Crystal & Symmetry & Case & Method & Remark & Result & expt. \\
\hline
CsRbLi$_2$Zn$_2$O$_4$ & C222, #21 & +1% uniaxial strain along [001] & MACE-MPA-0 (machine-learned potential) & - & ΔE vs. the undeformed cell 0.434 meV per atom; uniaxial stress (tension positive) 0.900 GPa & - \\
Pb$_5$HgSe$_3$Te$_3$ & P3m1, #156 & - & PET-MAD-S 1.6 (machine-learned potential) & - & lowest zone-center optical phonon frequency (negative if imaginary) 19.94 cm^-1 & - \\
Sr$_4$La$_2$AlInO$_2$ & I4/mmm, #139 & on the lattice of Ca4La2AlInO2 & LDA (VWN) & - & density of states within about 0.2 eV of the Fermi energy 0.458 states/eV per atom & - \\
TaNbPd$_2$ & P4mm, #99 & on the lattice of TaVPd2 & HSE06 hybrid DFT & without LO-TO splitting & maximum zone-center phonon frequency (no LO-TO splitting) 256 cm^-1 & - \\
YScAlN3 & P3m1 & +2.4% uniaxial strain along [1-100] & PET-OMAD-S (machine-learned potential) & - & volume per atom 11.3 Å^3/atom & - \\
TaW$_2$N$_3$ & P6$_3$mc, #186 & - & SCAN & doubtful: it includes the strain energy of another functional's geometry & enthalpy of formation -0.27 eV per atom & - \\
SrCdZn$_2$In & Imm2, #44 & - & HSEsol & - & density of states within about 0.2 eV of the Fermi energy 0.364 states/eV per atom & - \\
AgAl$_3$P$_2$Se$_2$ & P$\bar{4}$m2, #115 & - & PET-OMAD-S (machine-learned potential) & - & lowest zone-center optical phonon frequency (negative if imaginary) 45.61 cm^-1; mean phonon thermal conductivity κ$_{ph}$ at a temperature of 300 K 3.004 W/m·K; phonon thermal conductivity perpendicular to the c-axis at 300 K 4.039 W/m·K; c-axis lattice thermal conductivity at 300 K 0.933 W/m·K; isotopically pure lattice thermal conductivity κ$_{pure}$ at 300 K, averaged over x, y and z 3.033 W/m·K & - \\
chalcopyrite zinc germanium diphosphide & - & +1% biaxial strain in the (110) plane & DFT (PBEsol) & - & volume per atom 20.0 Å^3/atom & unstrained ZnGeP2 (I-42d): volume = 20.05 Å³/atom (diffraction) \\
zinc-blende magnesium monosulfide & - & - & PET-MAD-S 1.6 (machine-learned potential) & - & mean phonon thermal conductivity κ$_{ph}$ at a temperature of 300 K 48.33 W/m·K; isotopically pure lattice thermal conductivity κ$_{pure}$ at 300 K, averaged over x, y and z 51.45 W/m·K & - \\
tetrataenite (NiFe) & - & -3% uniaxial strain along [100] & MACE-MPA-0 (machine-learned potential) & - & ΔE vs. the undeformed cell 9.115 meV per atom; uniaxial stress (tension positive) -8.906 GPa & - \\
Y$_3$CuIn$_2$Al$_3$ & P$\bar{6}$2m, #189 & - & r2SCAN meta-GGA & - & crystallographic density D$_x$ 5.440 g/cm3; mean nearest-neighbour (NN) spacing 2.796 Å; lattice constant a 7.206 Å; length of lattice vector c 4.349 Å; mean distance between the indium site and the 9 closest atoms 3.025 Å & - \\
In$_2$GaN$_3$ & P$\bar{3}$m1, #164 & +1.5% uniaxial strain along [0001] & r2SCAN meta-GGA & - & lowest zone-center optical phonon frequency (negative if imaginary) 80.95 cm^-1 & - \\
InGa6P4Sb3 & Cm & - & vdW-DF-C09 & doubtful: it includes the strain energy of another functional's geometry & enthalpy of formation -0.18 eV per atom & - \\
Ca3SbBr2Cl & P4/mmm & - & MGGAC & - & hole effective mass (harmonic mean over directions) 0.450 m_e & - \\
ScInS$_2$ & P6$_3$/mmc, #194 & - & PET-OMAD-S (machine-learned potential) & - & lowest zone-center optical phonon frequency (negative if imaginary) 39.26 cm^-1 & - \\
PtS & P42/mmc & -4.5% biaxial strain in the (100) plane, other dimensions held & DFT (PBEsol) & without LO-TO splitting & maximum zone-center phonon frequency (no LO-TO splitting) 563 cm^-1 & - \\
AgSCO$_3$F$_3$ & R$\bar{3}$, #148 & - & DFT-LDA & - & volume per atom 13.1 Å^3/atom & volume = 14.78 Å³/atom (100 K, diffraction) \\
RhZn$_2$Ga & P4/mmm, #123 & - & DFT (PBEsol) & - & C13 126.2 GPa; C33 202.3 GPa; C44 72.29 GPa; Drude ħω_p (rms average over x, y and z) 7.127 eV; free-carrier plasma energy in the ab plane 7.225 eV; Drude plasma energy ħω_p along the c axis 6.927 eV & - \\
Co$_3$NiGa$_4$Ge$_4$ & I$\bar{4}$2m, #121 & - & r2SCAN meta-GGA & not the ground state & volume per atom 14.3 Å^3/atom & - \\
Sr$_2$CrNbO$_6$ & C2/m, #12 & +3% uniaxial strain along [010] & BEEF-vdW & not the ground state & net spin moment 0.30 μB/atom & - \\
CdGaF$_6$ & R$\bar{3}$, #148 & - & HSE12s & - & density of states within about 0.2 eV of the Fermi energy 0.935 states/eV per atom & - \\
LaAg2Au2 & Immm & - & DFT-LDA & - & density of states within about 0.4 eV of the Fermi energy 0.422 states/eV per atom & - \\
ScInAl$_2$N$_4$ & C2/m, #12 & - & WC & - & computed bandgap energy 1.90 eV & - \\
V3AuCu & I4mm & - & DFT (PBEsol) & - & C33 277.7 GPa; C44 60.84 GPa; Drude ħω_p (rms average over x, y and z) 3.723 eV; free-carrier plasma energy in the ab plane 3.997 eV; Drude plasma energy ħω_p along the c axis 3.105 eV; bulk resistivity × MFP, directional mean 10.43 10⁻¹⁶ Ω m² & - \\
Ca$_2$SiAl & Cmcm, #63 & - & DFT (PBEsol) & without LO-TO splitting & maximum zone-center phonon frequency (no LO-TO splitting) 354 cm^-1 & - \\
CMo$_2$ & P$\bar{3}$m1, #164 & +1.5% biaxial strain in the (10-10) plane & AM05 & - & density of states within about 0.2 eV of the Fermi energy 0.491 states/eV per atom; average Fermi velocity 6.195 10⁵ m/s; ΔE vs. the undeformed cell 9.363 meV per atom; half-trace of the in-plane stress tensor (compression negative) 8.248 GPa & - \\
CsIF6 & R-3 & +2% biaxial strain in the (10-10) plane & vdW-DF3-opt2 & - & ΔE vs. the undeformed cell 1.149 meV per atom; half-trace of the in-plane stress tensor (compression negative) 0.649 GPa & - \\
La2GeTiO6 & R-3 & - & MACE-MPA-0 (machine-learned potential) & without LO-TO splitting & maximum zone-center phonon frequency (no LO-TO splitting) 586 cm^-1 & - \\
NbZrSnSe$_6$ & R3, #146 & - & rVV10 & - & lowest zone-center optical phonon frequency (negative if imaginary) 46.50 cm^-1 & - \\
Al$_4$P$_3$Sb & I$\bar{4}$2m, #121 & - & DFT (PBEsol) & - & computed smallest direct gap 1.073 eV & - \\
MgNi$_2$In & P4/mmm, #123 & - & PET-OMat-S (machine-learned potential) & - & volume per atom 14.7 Å^3/atom & - \\